| Formula | Symmetry | Method | Heat of formation [eV atom⁻¹] | experiment |
|---|---|---|---|---|
| monoclinic Tl$_2$MnFeS$_4$ | C2 | r2SCAN meta-GGA | -0.62 | - |
| orthorhombic Ca$_2$C$_3$ | Fdd2 | r2SCAN meta-GGA | -0.15 | - |
| cubic HfMo$_2$ | Fd$\bar{3}$m | r2SCAN meta-GGA | -0.17 | formation enthalpy = -19.2 kJ/mol (powder, high-temperature direct synthesis calorimetry) |
| orthorhombic TlYbCl$_3$ | Pnma | r²SCAN+rVV10 | -2.12 | - |
| tetragonal TlCo$_2$Se$_2$ | I4/mmm | GGA-PBEsol | -0.23 | - |
| tetragonal La$_2$Pt$_2$InH$_5$ | P4/mbm | r2SCAN meta-GGA | -0.63 | - |
| trigonal Ni$_5$F$_{12}$ | P312 | r²SCAN+U | -2.06 | - |
| KCrI3 | Pnma | GGA-PBE | -0.74 | - |